| formula | symmetry | system | theory | remark | net moment [μB per atom] | observed |
|---|---|---|---|---|---|---|
| Mn₃SnN | R3̄m | +1.6% (0001) biaxial strain | r²SCAN | - | 0.00 | unstrained Mn3SnN (perovskite, Pm-3m): saturation moment per atom 0.396 μB (ferromagnetic, per Mn atom) |
| VWS₂Se₂ | P6̄m2 | same cell size and shape as TaWS₂Se₂ | LDA | - | 0.12 | - |
| Cr3MnSi4 | R3 | -1.6% biaxial strain in the (0001) plane | LAK | doubtful | 0.69 | - |
| B2 ErZn | - | +2% [110] uniaxial strain | GGA-PBE | - | 1.19 | - |
| EuCd₂As₂ | P3̄m1 | same cell size and shape as BaCd₂As₂ | LDA (VWN) | - | 1.39 | unstrained EuCd2As2 (trigonal layered, P-3m1): saturation moment per atom 1.4 μB (4 K, magnetometry) |
| hexagonal Gd₂O₃ | P3̄m1 | - | r2SCAN+rVV10 | - | 2.80 | - |
| FeCo₃ | Cmmm | +2.25% strain along the [001] axis, no transverse cell relaxation | BLYP | - | 1.87 | - |
| SrVO3 | Pm-3m | on the lattice of SrMoO3 | GGA-PBE | - | 0.12 | - |
| KNa₂Mn₂F₇ | I4/mmm | - | r²SCAN | - | 0.00 | - |
| ZrCrN₂ | P4/mmm | - | GGA-PBE | - | 0.72 | - |
| Pb2FeNbO6 | P4/mmm | +1.6% uniaxial strain along [001], other dimensions held | GGA-PBEsol | - | 0.38 | - |
| Ge₂VSbTe₅ | P3m1 | +1.6% (0001) biaxial strain | revPBE | - | 0.23 | - |
| Na₄Cr₄PAs₃ | Pmm2 | +2.4% strain along the [001] axis, no transverse cell relaxation | GGA-PBEsol | - | 0.75 | - |
| VSeTe | P6̄m2 | -3.6% (0001) biaxial strain | GGA-PBEsol | - | 0.26 | - |
| fcc Ni | - | - | LDA | - | 0.58 | saturation moment per atom 0.61 μB (fcc, 0 K) |
| TaVS₅ | Pm | same cell size and shape as TaNbS₅ | GGA-PBE | - | 0.08 | - |
| Cr₂AlVSe₆ | R3 | same cell size and shape as Cr₂AlNbSe₆ | GGA-PBE | - | 0.80 | - |
| FeCoB₂ | Pmn2₁ | under biaxial strain of +1.5% in the (001) plane, other dimensions fixed | GGA-PBE | - | 0.29 | - |
| BaMn2Sb2 | I4/mmm | - | WC | not the ground state | 1.40 | - |
| Ba3Ru2O7 | I4/mmm | on the lattice of Sr3Ru2O7 | GGA-PBE | - | 0.30 | - |
| GdPt₂AgZn₂ | Imm2 | under biaxial strain of +2.4% in the (001) plane, other dimensions fixed | GGA-PBE | - | 1.19 | - |
| Hf₂NbTiO₈ | I4̄2m | - | r²SCAN | - | 0.08 | - |
| Pb2MnVO6 | Pmm2 | - | GGA-PBEsol | - | 0.36 | - |
| Ag₂Hf₂MnF₁₄ | C2/m | - | PBE+U | - | 0.25 | - |
| BaV₄Ag₃O₁₂ | Im3̄ | - | PBE+U | - | 0.05 | - |
| NiAs-type CrSb | P6₃/mmc | FM | LDA | - | 1.33 | - |
| TiNbO₄ | I4̄m2 | - | GGA-PBEsol | - | 0.09 | - |
| NiCoPt₂ | Cmmm | +1% (010) biaxial strain | vdW-DF-cx | - | 0.81 | - |
| Y₃Mn₄Ga₄ | Immm | - | GGA-PBE | - | 0.00 | - |
| Fe3NiAs8 | P2/m | - | GGA-PBE | - | 0.07 | - |
| LiV6O15F | Amm2 | - | r²SCAN | - | 0.00 | - |
| HfZrV₂O₈ | C222 | - | GGA-PBE | - | 0.17 | - |